Simulation summary

We ran r2SCAN on Hg4CdZnS2Se4 [Cm] (+4.5% biaxial strain parallel to (100)) and found that its lattice constant a is 6.990 Å, its lattice constant b is 13.33 Å, its lattice constant c is 7.243 Å, its density is 6.694 g/cm³, its mean distance to the nearest neighbour is 2.550 Å and its shortest distance from S to its first shell of neighbours is 2.353 Å. We ran r2SCAN on ordered In0.6Ga0.4P0.8As0.2 [I-4m2] and found that its lattice constant a is 4.064 Å, its lattice constant c is 28.98 Å, its density is 4.738 g/cm³ and its mean distance to the nearest neighbour is 2.465 Å. When calcium nickel palladium oxide (Ca2NiPdO6) [R3] is calculated with HSE06, the lattice constant a is 5.225 Å, the lattice constant c is 14.97 Å, the density is 4.803 g/cm³ and the mean distance to the nearest neighbour is 1.960 Å. We ran r2SCAN on ordered GaP0.125As0.5Sb0.375 [R3m] and found that its lattice constant a is 4.115 Å, its lattice constant c is 80.75 Å, its density is 5.274 g/cm³ and its mean distance to the nearest neighbour is 2.480 Å. We ran r2SCAN on Pt2In3 [P-3m1] and found that its lattice constant a is 4.564 Å, its lattice constant c is 5.579 Å, its density is 12.12 g/cm³ and its mean distance to the nearest neighbour is 2.734 Å. Experimentally, it has a = 4.53, c = 5.51 Å (D5_13). We ran HSE06+D3 on CH4 [I-43m] (at 0.5 GPa) (remark: doubtful: two programs disagree under rVV10) and found that its lattice constant a is 4.400 Å and its change in volume is -9.322 %. When strontium copper fluoride (SrCu6F8) [R-3] (+0.75% biaxial strain parallel to (0001)) is calculated with r2SCAN, the lattice constant a is 8.607 Å, the lattice constant c is 8.754 Å, the density is 5.507 g/cm³, the mean distance to the nearest neighbour is 2.003 Å, the shortest distance from Cu to its first shell of neighbours is 1.958 Å and the longest distance from Cu to its first shell of neighbours is 2.161 Å. When YBO2Se [Cmc21] (+1.2% uniaxial strain along [010]) is calculated with HSE06, the lattice constant a is 5.611 Å, the lattice constant b is 16.77 Å, the lattice constant c is 4.164 Å, the density is 3.573 g/cm³, the mean distance to the nearest neighbour is 1.825 Å and the shortest distance from O to its first shell of neighbours is 1.322 Å. Measurements on YBO2Se (Cmc21) find a = 5.662, b = 16.586 Å (on the paper's own axes). We ran r²SCAN+rVV10 on rhodium manganese nickel selenide (RhMnNi2Se8) [C2/m] (at 2 GPa) (remark: not the ground state) and found that its lattice constant a is 12.41 Å, its lattice constant b is 7.129 Å, its lattice constant c is 5.006 Å, its density is 6.800 g/cm³, its mean distance to the nearest neighbour is 2.398 Å and its shortest distance from Rh to its first shell of neighbours is 2.446 Å. When C16H8N2 [P-1] (at 1.5 GPa) is calculated with HSE06+D3, the lattice constant a is 3.676 Å, the lattice constant b is 8.114 Å, the lattice constant c is 8.852 Å, the density is 1.532 g/cm³, the mean distance to the nearest neighbour is 1.167 Å and the shortest distance from N to its first shell of neighbours is 1.156 Å. In experiments on C16H8N2 (P-1), a = 3.798, b = 8.391, c = 9.099 Å (103 K, X-ray diffraction, on the paper's own axes). We ran r2SCAN on ordered Ge1.25Si1.75C [Pm] (+2% uniaxial strain parallel to [001]) and found that its lattice constant a is 7.072 Å, its lattice constant b is 3.494 Å, its lattice constant c is 10.81 Å, its density is 4.012 g/cm³, its mean distance to the nearest neighbour is 2.082 Å and its shortest distance from Ge to its first shell of neighbours is 2.014 Å. We ran HSE06+D3 on N [C2/m] (at 2 GPa) (remark: doubtful: the cell may not be fully relaxed) and found that its lattice constant a is 5.534 Å. We ran r2SCAN on silver palladium oxide (Ag2PdO2) [Immm] and found that its lattice constant a is 3.014 Å, its lattice constant b is 4.557 Å, its lattice constant c is 9.935 Å, its density is 8.620 g/cm³, its mean distance to the nearest neighbour is 2.140 Å and its shortest distance from Ag to its first shell of neighbours is 2.279 Å. Measurements on Ag2PdO2 (Immm) find a = 3.008 Å (X-ray powder diffraction, on the paper's own axes). We ran r²SCAN+D3(BJ) on vanadium rhenium selenide (VReSe4) [Cm] (at 4 GPa) and found that its lattice constant a is 12.42 Å, its lattice constant b is 3.214 Å, its lattice constant c is 5.765 Å, its density is 8.180 g/cm³ and its mean distance to the nearest neighbour is 2.464 Å. When Mg3NbAu4 [P4/mmm] (+2% biaxial strain in the (001) plane) is calculated with r2SCAN, the lattice constant a is 3.171 Å, the lattice constant c is 13.96 Å, the density is 11.28 g/cm³, the mean distance to the nearest neighbour is 2.831 Å, the shortest distance from Au to its first shell of neighbours is 2.813 Å and the longest distance from Au to its first shell of neighbours is 3.171 Å. We ran PBEsol on hafnium chromium nitride (Hf3CrN4) [R-3m] and found that its lattice constant a is 3.147 Å, its lattice constant c is 29.57 Å, its density is 12.64 g/cm³ and its mean distance to the nearest neighbour is 2.179 Å.